Lu2O3 in R-3c (no spin) was studied in HSE06, where its mean atomic volume equals 13.7 Å^3/atom. In the lab, Lu2O3 (I213) shows a volume of 14.02 Å³/atom (diffraction).

orthorhombic Fe2MoO6 in Pbcn was studied in r²SCAN+U, where its E(lowest collinear) − E(spin spiral) equals 0.0 meV per magnetic atom, its spin rotation per unit length along the spiral propagation direction equals 0 ° per nm and its angle away from parallel or antiparallel alignment for the spiral's nearest rotating spins equals 0.00 degrees.